DFT results

MACE-MPA-0 (machine-learned potential) run on Mn2Ge [P-62m] (remark: doubtful: it relaxed to a cell whose proportions differ from the given one's by over 8%; without LO-TO splitting) finished: highest-frequency Γ mode without LO–TO splitting = 270 cm^-1
SevenNet-0 (machine-learned potential) run on Sc3Co4Hg [R-3m] (remark: without LO-TO splitting) finished: highest-frequency Γ mode without LO–TO splitting = 233 cm^-1
PET-OMAD-S (machine-learned potential) run on CaAl2Sb2 [R-3m] (remark: without LO-TO splitting) finished: highest-frequency Γ mode without LO–TO splitting = 394 cm^-1
EAM (force field) run on CoPd2Ni9 [P4/mmm] (remark: without LO-TO splitting) finished: highest-frequency Γ mode without LO–TO splitting = 297 cm^-1
r²SCAN+D3(BJ) run on ordered GaSe0.5S0.5 [R3m] (remark: without LO-TO splitting) finished: highest-frequency Γ mode without LO–TO splitting = 341 cm^-1 [experiment: GaSe0.5S0.5 (alloy, layered hexagonal, P63/mmc): highest zone-centre phonon 340 cm⁻¹ (Raman spectroscopy)]
PET-OMat-S (machine-learned potential) run on Ba3PbS4 [P4/mmm] (remark: without LO-TO splitting) finished: highest-frequency Γ mode without LO–TO splitting = 245 cm^-1
PET-MAD-S 1.6 (machine-learned potential) run on Zr5Zn2Al [I4/mmm] (remark: without LO-TO splitting) finished: highest-frequency Γ mode without LO–TO splitting = 238 cm^-1
MACE-MPA-0 (machine-learned potential) run on Ta6W5Al [Immm] (remark: without LO-TO splitting) finished: highest-frequency Γ mode without LO–TO splitting = 271 cm^-1